compound & symmetry & theory & result & expt. \\
\hline
Mo4As2S11 & P3 & DFT-HSE06 & calculated least direct gap 2.19 eV & - \\
CsAgF$_{2}$ & P3$_{1}$21 & DFT-HSE06 & calculated least direct gap 3.59 eV & - \\
Cs$_{2}$AgBiCl$_{6}$ double perovskite & - & DFT-HSE06 & calculated least direct gap 3.84 eV & - \\
monoclinic NaSbS$_{2}$ & - & HSEsol & calculated least direct gap 1.44 eV; calculated band gap with spin-orbit coupling 1.37 eV; density 3.68 g/cm³; energy above competing phases -55 meV/atom & band gap = 1.73 eV (monoclinic, powder, 300 K, UV-Vis diffuse reflectance); NaSbS2 (alloy, Fm-3m): smallest direct gap = 2.0 eV (film, optical absorption); NaSbS2 (β, NaCl type, high-temperature modification, Fm-3m): density = 3.6 g/cm³ (X-ray density) \\